Calculated properties

HSEsol predicts that LaCoNb2O7Br in P4/mmm has a magnetic moment of 0.2 μB per atom.

r²SCAN gives orthorhombic Au6 Ga1 Zn1 in Fmmm a reflectance R at λ = 589 nm of 77.03 %, a RI at 589 nm of 1.093, an Im(ñ) at 589 nm of 3.828, a RI at 193 nm of 1.600 and an Im(ñ) at 193 nm of 1.549.

GGA-PBEsol predicts that trigonal Cd5 S5 Sn1 Te1 in P3m1 has an E_form of -0.4 eV/atom.

r²SCAN gives zincblende ZnPo a G_VRH of 19.79 GPa, a Young's modulus (Voigt–Reuss–Hill average) of 51.35 GPa, a stiffness matrix element C11 of 59.26 GPa, a stiffness matrix element C12 of 33.77 GPa, a stiffness matrix element C44 of 26.58 GPa and a Hill-averaged Poisson ratio of 0.297.

GGA-PBEsol gives spinel CdGa₂O₄ in Fd3̄m (external pressure of 4 GPa) a stiffness matrix element C44 of 84.04 GPa, a Hill-averaged Poisson ratio of 0.368, an isotropic aggregate VP of 6.291 km/s, a transverse wave speed cT in a polycrystalline solid of 2.873 km/s and a Debye temperature (elastic) of 430.2 K.

As measured, Br1 F1 Pb1 (P4/nmm) has a volume of 22.10 Å³/atom (diffraction). rVV10 predicts that orthorhombic Br1 F1 Pb1 in Cmcm (initial space group P21/m) has an atomic volume of 27 Å3/atom.

GGA-PBEsol gives GeSi4C4Sn in I-4 an atomic volume of 13 Å3/atom.

PET-OMat-S (machine-learned potential) predicts that tetragonal Mn1 Si2 in P4/mmm has a G_VRH of 80.81 GPa, a Young's modulus (Voigt–Reuss–Hill average) of 209.0 GPa, a stiffness matrix element C11 of 324.1 GPa, a stiffness matrix element C12 of 43.86 GPa, a stiffness matrix element C13 of 110.9 GPa and a stiffness matrix element C33 of 350.0 GPa.

HSE06+D3(BJ) gives 1T-SiTe₂ (uniaxial strain ε = -2.4% along [11̄00]) a calculated band-gap energy of 0.0 eV.

N12 predicts that rhombohedral Pd7 Ta6 in R3̄m (at the lattice parameters of Ta₆Ni₇) has a DOS within ~0.4 eV of EF of 0.805 states/eV per atom.

r²SCAN predicts that rhombohedral C5 Hf2 Nb2 W1 in R3m (R3m ordering, 30% unlike pairs) has a mass density of 11.37 g/cm^3, a mean nearest-neighbour (NN) spacing of 2.243 angstrom, an a-axis length of 3.192 angstrom and a c-axis lattice parameter of 78.13 angstrom.

HSE gives hexagonal SrNiO3 in P63/mmc (-1.5% uniaxial strain along [1-100]) an atomic volume of 12 Å3/atom.